With rev-vdW-DF2, we obtain for ReTe2 (space group No. 160) an electronic DOS g(EF) of 0.794 states/eV per atom and an average electron speed at the Fermi level of 2.556 10⁵ m/s. With DFT (LDA), we obtain for InAlO3 (space group No. 160) a GH of 92.87 GPa, a Hill-averaged Young's modulus of 242.2 GPa, a C11 of 314.6 GPa, a C12 of 161.4 GPa and a C13 of 137.9 GPa. With DFT-PBE, we obtain for LiNbS3 (space group R3c) a minimum optical phonon frequency ω_min at the Γ point (imaginary modes negative) of 75.31 cm^-1. With DFT-PBEsol, we obtain for Fe4CoPtNi4 (space group No. 6) (under biaxial strain of +4.5% in the (001) plane, other dimensions fixed) a magnetization M of 1.61 μB per atom. With HSE06@PBE, we obtain for SrAl2HfO6 (space group Imm2) (-4.5% uniaxial strain along [100], other dimensions held) a computed minimum direct band gap of 5.981 eV. Calculations on YAl5N6 (space group No. 156) (ε_biax = +4.5% in the (11-20) plane) with DFT-PBE yield a lattice parameter along the a axis of 3.315 angstrom, a unit-cell parameter c of 16.44 angstrom, a crystallographic density Dx of 3.383 g/cm³, an average nearest-neighbor distance ⟨dNN⟩ of 1.978 angstrom, a minimum distance from Y to its nearest neighbors of 2.151 angstrom and a d_max from Y to its first coordination shell of 2.456 angstrom. Calculations on Ag3AsSe3 (space group No. 161) (ε_biax = +1.5% in the (0001) plane) with DFT-PBEsol yield a lattice parameter along the a axis of 11.51 angstrom, a unit-cell parameter c of 8.218 angstrom, a crystallographic density Dx of 6.716 g/cm³, an average nearest-neighbor distance ⟨dNN⟩ of 2.504 angstrom, a minimum distance from Se to its nearest neighbors of 2.460 angstrom and a d_max from Se to its first coordination shell of 2.745 angstrom. As measured, unstrained Ag3AsSe3 (R3c) has a = 11.299, c = 8.759 Å (diffraction). Calculations on Ge2CO2 (space group No. 119) with DFT (LDA) yield an E_form of -0.82 eV/atom. Calculations on Pb3SnHf2O9 (space group No. 123) with vdW-DF2 (remark: doubtful: it includes the strain energy of another functional's geometry) yield an E_form of -2.31 eV/atom. Calculations on MoTaTe4 (space group P-6m2) with rev-vdW-DF2 yield a V/N of 26.1 Å³ per atom. With DFT-PBEsol, we obtain for HfW3Ge2Si6 (space group No. 8) a V/N of 14.3 Å³ per atom. Calculations on MnFeNi (space group No. 156) (uniaxial strain ε = -1.5% along [0001]) with PET-OMat-S (machine-learned potential) yield a V/N of 10.6 Å³ per atom. With rSCAN, we obtain for ZrSiO4 (space group No. 125) (sheared by +4.5% between the [100] and [001] axes) a computed minimum direct band gap of 3.904 eV. Calculations on AlN (at the lattice parameters of GaN) with DFT-PBEsol yield a minimum optical phonon frequency ω_min at the Γ point (imaginary modes negative) of 233.2 cm^-1, an average electronic part of the relative permittivity of 4.754, a n∞ (orientational average) of 2.180 and a signed birefringence (nε − nω) of 0.059. Measurements on unstrained AlN (P63mc) find an electronic permittivity of 4.6 and a refractive index of 2.11 (at 1550 nm, 300 K). With Vashishta (force field), we obtain for wurtzite InP (space group No. 186) (ε_biax = +2% in the (0001) plane) (remark: without LO-TO splitting) a highest Γ-point phonon frequency of 349 cm^-1. Measurements on unstrained InP (zinc blende (B3), F-43m) find a highest zone-centre phonon of 306.9 cm⁻¹ (confocal micro-Raman). Calculations on Sb2Se2Te (space group No. 160) with PBE+D3(BJ) yield a V/N of 27.8 Å³ per atom. As measured, Sb2Se2Te (R3m) has a volume of 28.79 Å³/atom (diffraction). Calculations on InGa2BN4 (space group Cm) with MACE-MPA-0 (machine-learned potential) yield a V/N of 11.0 Å³ per atom. With DFT-r2SCAN, we obtain for PtSb2 (space group No. 164) a V/N of 23.9 Å³ per atom. Experimentally, PtSb2 (Pa-3) has a volume of 22.28 Å³/atom (diffraction). Calculations on ordered LiCl0.5I0.5 (space group No. 166) (ε_biax = -3.6% in the (10-10) plane) with DFT-PBE yield a V/N of 22.1 Å³ per atom. With DFT-PBEsol, we obtain for tetragonal PbTiO3 (space group P4mm) (+1% uniaxial strain along [001]) a V/N of 12.7 Å³ per atom. In experiments on unstrained PbTiO3 (P4mm), the volume is 12.63 Å³/atom (diffraction). Calculations on HgV2P4O14 (space group No. 2) with DFT-r2SCAN yield a d_max from V to its first coordination shell of 2.089 angstrom. Calculations on BaPbHf2O6 (space group P4/mmm) (-1.5% biaxial strain in the (001) plane) with DFT-PBEsol yield a half-trace of the in-plane stress tensor (compression negative) of -6.455 GPa. Calculations on Au4PbSnP4 (space group No. 38) with vdW-DF-cx yield an electronic DOS g(EF) of 0.345 states/eV per atom. Calculations on SrCaScIrO6 (space group No. 216) with MACE-MPA-0 (machine-learned potential) yield an E_form of -2.49 eV/atom. With optB88-vdW, we obtain for ordered SnS0.25Se0.75 (space group No. 9) (remark: doubtful: it includes the strain energy of another functional's geometry) a ΔE relative to the Pm configuration of -0.661 meV per atom. Calculations on ScAlO3 (space group No. 161) (uniaxial strain ε = +1% along [1-100]) with rigid-ion Morse (force field) yield a strain energy per atom of 0.926 meV per atom and a tension-positive uniaxial stress of 2.949 GPa. With rev-vdW-DF2, we obtain for SbFeO3 (space group No. 99) an E_form of -1.34 eV/atom. With PET-OMat-S (machine-learned potential), we obtain for Pt2PdCoSi4 (space group No. 6) a GH of 71.25 GPa, a Hill-averaged Young's modulus of 187.7 GPa, a ν_VRH of 0.317, a longitudinal wave speed cL in a polycrystal of 5.242 km/s, a speed of sound (shear waves, polycrystal) of 2.714 km/s and a Debye temperature from elastic constants of 372.4 K. With DFT-PBEsol, we obtain for AuCu3-type YIn3 a lattice parameter along the a axis of 4.566 angstrom, a crystallographic density Dx of 7.560 g/cm³ and an average nearest-neighbor distance ⟨dNN⟩ of 3.229 angstrom. In the lab, YIn3 (Pm-3m) shows a = 4.592 Å (experimental value quoted from Havinga et al. 1970). With DFT-r2SCAN, we obtain for L12 PaIr3 (ε_biax = +2.4% in the (001) plane) a density of states N(E) averaged over approximately EF ± 0.2 eV of 0.469 states/eV per atom, an average electron speed at the Fermi level of 6.275 10⁵ m/s, a strain energy per atom of 25.71 meV per atom and a half-trace of the in-plane stress tensor (compression negative) of 9.846 GPa. Calculations on La2YAlO6 (space group No. 12) with MACE-MPA-0 (machine-learned potential) yield an E_form of -3.47 eV/atom. Calculations on Ag2CuSb (space group No. 25) with DFT-PBE yield a V/N of 18.5 Å³ per atom.